- FeCu₃Ni₃ [I4mm]: EAM (force field) bulk modulus K 143 GPa
- Ge₄SeTe₃ [Pm], -0.8% [100] uniaxial strain: r2SCAN+rVV10 theoretical electronic band gap 0.4 eV
- AuVS₂ [R3̄m]: PET-MAD-S 1.6 (machine-learned potential) (remark: without LO-TO splitting) highest Γ-point phonon frequency 459 cm-1
- BaPt₃Si [P4/nmm]: r²SCAN ρ 12.59 g/cm3, mean nearest-neighbor separation 2.527 Å, a 6.047 Å, lattice parameter c 5.415 Å, average Pt-site bond length (first coordination sphere) 2.416 Å
- Zn₂Hg₂SSe₃ [R3m]: GGA-PBEsol theoretical electronic band gap 0.0 eV
- Y₃ScGa₂Se₆ [Cm], +0.8% isotropic strain within the (100) plane: r²SCAN d_max from Ga to its first coordination shell 3.422 Å, ε_⊥ (normal to the (100) plane) -0.494 %
- MgV₅O₁₂ [C2], -1% [100] uniaxial strain: HSE12s net magnetic moment μ 0.2 μB/atom
- Nb₄Au [Fmmm], +2.4% [001] uniaxial strain: r²SCAN theoretical electronic band gap 0.0 eV
- KRhSe₂ [R3̄m], +2% [0001] uniaxial strain: mBJ harmonic mean of the directional hole effective masses 1.487 m_e
- CuPt-ordered InGaP₂, ordered R3m structure with 50% unlike-atom pairs: PET-MAD-S 1.6+D3(BJ) (machine-learned potential) average volume per atom 23 Å^3/atom
- A15 Fe: LAK net magnetic moment μ 2.7 μB/atom [experimental value: Fe (bcc, Im-3m): saturation moment per atom = 2.219 μB (extrapolated to 0 K)]
- double perovskite Ca₂LaNbO₆: HSE06 theoretical electronic band gap 4.8 eV
- UCuSn [P63/mmc], +2% biaxial strain in the (0001) plane: PBEsol+SOC DOS near E_F (about ±0.2 eV) 1.535 states/eV per atom, highest spin magnetic moment among all atomic sites 2.199 μ_B, maximum absolute m_orb over all atomic sites 1.041 μ_B
- Sr₃PtIn₃Sn₂ [P6̄2m], +0.5% [0001] uniaxial strain: LDA DOS near E_F (about ±0.2 eV) 0.400 states/eV per atom
- Zr₈FeCoZn₂ [I4/mmm]: GGA-PBEsol C13 94.85 GPa, C33 146.6 GPa, C44 52.31 GPa, highest spin magnetic moment among all atomic sites 0.844 μ_B, Poisson's ratio (Hill) 0.330, longitudinal acoustic velocity (polycrystalline average) 4.956 km s⁻¹
- PbHg₂ZnTe₄ [R3m]: GGA-PBEsol average volume per atom 35 Å^3/atom
- Fe₆Co₂PdNi [P4mm]: HSE06 E_f -0.3 eV atom⁻¹
- KCN [R3m]: LDA harmonic mean of the directional hole effective masses 2.964 m_e
- MgZn₅STe₃Se₂ [Pm]: LDA average volume per atom 24 Å^3/atom
- TiO2-II [Pbcn]: rigid-ion Morse (force field) average volume per atom 10 Å^3/atom [experimental value: TiO2 (P42/mnm): volume = 10.38 Å³/atom (diffraction)]
- MgMn₂SSe₂ [Imm2], at the lattice parameters of MgZn₂SSe₂: GGA-PBEsol longitudinal acoustic velocity (polycrystalline average) 4.356 km s⁻¹, polycrystalline transverse sound velocity 1.575 km s⁻¹, Debye temperature from elastic constants 188.9 K
- CoNi3Ge2 [P4mm]: GGA-PBEsol optical reflectance for 589 nm light 56.33 %, index of refraction at 589 nm 3.405, 589 nm extinction coefficient 3.433, index of refraction at 193 nm 1.413, 193 nm extinction coefficient 2.035
- Pt₂Al [I4/mmm]: PET-MAD-S 1.6 (machine-learned potential) average volume per atom 15 Å^3/atom
- MoVS₄ [R3m]: r2SCAN+D3(BJ) net magnetic moment μ 0.2 μB/atom
- GdNi₅ [P6/mmm]: r²SCAN theoretical electronic band gap 0.0 eV
- AuPd₅Sn₆ [P3̄m1]: r²SCAN average volume per atom 21 Å^3/atom
- HfZrO₂Se₂ [Pmm2], at 10 gigapascals: GW (G0W0 from PBE) theoretical electronic band gap 1.5 eV
- Ti₄MoSe₈ [C2/m]: GGA-PBEsol ρ 5.947 g/cm3, mean nearest-neighbor separation 2.522 Å, a 11.87 Å, unit cell dimension b 7.080 Å, lattice parameter c 8.473 Å, conventional-cell β 133.9 deg
- BaC4O4 [I41/amd]: HSE06 E_f -1.2 eV atom⁻¹
- Bi₂As₂Se₃Te₃ [R3m]: r2SCAN+rVV10 ρ 6.883 g/cm3, mean nearest-neighbor separation 2.865 Å, a 4.094 Å, lattice parameter c 59.23 Å, average As-site bond length (6 nearest neighbors) 2.846 Å
- CuFe₂Si [Fm3̄m]: BEEF-vdW C12 174.8 GPa, C44 121.2 GPa, highest spin magnetic moment among all atomic sites 1.297 μ_B, Poisson's ratio (Hill) 0.357, longitudinal acoustic velocity (polycrystalline average) 5.934 km s⁻¹, polycrystalline transverse sound velocity 2.798 km s⁻¹
- CdH2 [Pbcn]: GGA-PBEsol Debye temperature from elastic constants 280.9 K